DFT results

HSE predicts that Sc5Bi in Cmmm has a density of states N(E) averaged over approximately EF ± 0.2 eV of 1.079 states/eV per atom.
HSE03 predicts that Rh5TlAl4 in P4/mmm ([100]–[001] shear strain: +3.6%) has a density of states N(E) averaged over approximately EF ± 0.2 eV of 0.222 states/eV per atom, an E(ε) − E(0) of 2.981 meV atom⁻¹ and a τ of 1.873 GPa.
GGA-PBEsol gives Mg2ZnSe2Te in I-4m2 (+1.12% shear strain between [100] and [001]) an E(ε) − E(0) of 0.197 meV atom⁻¹ and a τ of 0.212 GPa.
MACE-MPA-0 (machine-learned potential) gives Mn6B2Si in Immm a bulk modulus B0 of 180 GPa.
SevenNet-0 (machine-learned potential) predicts that TiRu2Ni in I-4m2 has an E_f of -0.31 eV/atom.
PET-OMAD-S (machine-learned potential) gives Zr2V2B3 in C2/m a G_VRH of 84.31 GPa, a Hill Young's modulus EH of 210.6 GPa, a ν_VRH of 0.249, an aggregate compressional wave velocity VP of 6.709 km s⁻¹, a polycrystalline transverse sound velocity of 3.878 km s⁻¹ and a ΘD (elastic) of 539.6 K.
PBE0 predicts that BClBrI in P21/m (biaxially strained by -0.5% in the (010) plane) has a calculated Eg^dir of 5.413 eV.
When PbHfO3 (Pbam) is measured, the volume is 13.97 Å³/atom (diffraction). PET-MAD-S 1.6 (machine-learned potential) gives PbHfO3 in Ima2 an average volume per atom of 15.2 Å^3/atom.
r2SCAN+rVV10 gives Hf3Fe4Ga in R-3m a density of states N(E) averaged over approximately EF ± 0.2 eV of 0.739 states/eV per atom.
PET-OMat-S (machine-learned potential) predicts that Hf4ZrNi5 in P4/mmm has a bulk modulus B0 of 141 GPa.
GGA-PBEsol gives Ba4Ge3O10 in I4/mmm (remark: doubtful) an orientationally averaged effective hole mass (harmonic average) of 1.331 mₑ.
r²SCAN predicts that Ba2SrLu4O9 in R32 (at p = 15 GPa) has a volume strain εV of -9.699 %.
r²SCAN gives V11Cu in Immm (remark: doubtful: the average over energy may be far from the value at the Fermi level itself, and can even change the other way) a density of states N(E) averaged over approximately EF ± 0.4 eV of 1.188 states/eV per atom.
r²SCAN predicts that La2FeTe in R-3m (constrained to the La2GaTe lattice) has a stiffness matrix element C12 of 24.58 GPa, a stiffness matrix element C13 of 28.42 GPa, a stiffness matrix element C33 of 63.67 GPa, a stiffness matrix element C44 of 16.28 GPa, a largest atomic spin magnetic moment of 2.484 Bohr magnetons and a ν_VRH of 0.352.
GGA-PBEsol predicts that Ga2Al2NP3 in Cm (remark: doubtful: the gap is so narrow that the bands may be inverted) has an orientationally averaged effective hole mass (harmonic average) of 0.265 mₑ.
GGA-PBEsol predicts that TiNiAl4 in P2/c has an average volume per atom of 14.5 Å^3/atom.